Calculations on trigonal Y$_{3}$AsTe$_{2}$ (No. 164) (under biaxial strain of +1.5% in the (0001) plane, other dimensions fixed) with DFT (LDA) yield a density of states N(E) averaged over approximately E$_{F}$ ± 0.2 eV of 0.441 states/eV per atom, a total energy per atom referenced to zero strain of 6.149 meV atom⁻¹ and a ⟨σ$_{∥}$⟩ (tension positive) of 2.394 GPa. With DFT-PBEsol, we obtain for orthorhombic cesium copper gold oxide Cs$_{2}$CuAuO$_{4}$ (No. 38) a V/N of 22.9 Å³/atom. Calculations on orthorhombic intermetallic PtPdAgMg (No. 47) with DFT-PBEsol yield a heat of formation of -0.44 eV per atom. With vdW-DF2, we obtain for orthorhombic Al$_{3}$NP$_{2}$ (No. 44) (remark: without LO-TO splitting) a highest optical phonon frequency at Γ of 613 cm-1. Calculations on MoW2Ru3Ni6 (C2/m) with DFT-PBEsol yield a bulk modulus B of 288 GPa. With DFT-HSE06, we obtain for Sc6AlN7 (Immm) (+1.6% biaxial strain in the (001) plane) a minimum optical phonon frequency ω$_{min}$ at the Γ point (imaginary modes negative) of -158.5 cm-1. Experiment gives unstrained Ir (Fm-3m) a volume of 14.15 Å³/atom (diffraction). With DFT-PBEsol, we obtain for fcc Ir (No. 225) (uniaxial [111] strain of -2.25%) a V/N of 13.9 Å³/atom. Calculations on Ta2NiPdAl2 (C2/m) with DFT-PBEsol (remark: without LO-TO splitting) yield a highest optical phonon frequency at Γ of 512 cm-1. With DFT-PBEsol, we obtain for orthorhombic PbZn$_{3}$SeTe$_{3}$ (No. 25) (constrained to the PbCd$_{3}$SeTe$_{3}$ lattice) (remark: without LO-TO splitting) a highest optical phonon frequency at Γ of 145 cm-1. With DFT-HSE06, we obtain for Sc2MnFeAu8 (I4/mmm) a density of states N(E) averaged over approximately E$_{F}$ ± 0.4 eV of 0.299 states/eV per atom, a spin polarisation in the vicinity of the Fermi level of 0.32 % and a largest atomic spin magnetic moment of 4.541 μB. With r2SCAN-L, we obtain for trigonal barium cadmium bismuth hydride BaCdBiH (No. 156) a heat of formation of -0.62 eV per atom. Calculations on rhombohedral intermetallic RuNiSn$_{4}$ (No. 166) with DFT-r2SCAN (remark: without LO-TO splitting) yield a highest optical phonon frequency at Γ of 181 cm-1.